Simulation summary

## NaBaZnAlSe4 (P4/nbm)
r2SCAN+rVV10 results
atomic volume: 24.1 Å³/atom

## NbCoSi (Pnma)
r2SCAN, with the LDA for the positron results
bulk positron lifetime: 111 ps

## MoIrB (P63mc)
DFT-r2SCAN results
calculated band-gap energy: 0.00 eV

## Mo5InB5 (Cmmm)
DFT-r2SCAN results
K_0: 237 GPa

## Cr2Si (I4/mmm)
revTPSS results
formation enthalpy: -0.30 eV/atom

## Nb3Al2C2 (P-6m2), (0001) surface
DFT-r2SCAN results
WF: 4.18 eV

## YPO4 (P21/c)
DFT-HSE06 results
calculated minimum vertical gap between the valence and conduction bands: 7.63 eV
lab value: YPO4 (I41/amd): optical gap = 8.55 eV (powder, 7 K, exciton peak in VUV luminescence excitation spectrum)

## gadolinium scandium aluminum garnet (Gd3Sc2Al3O12)
DFT-HSE06 results
calculated band-gap energy: 5.90 eV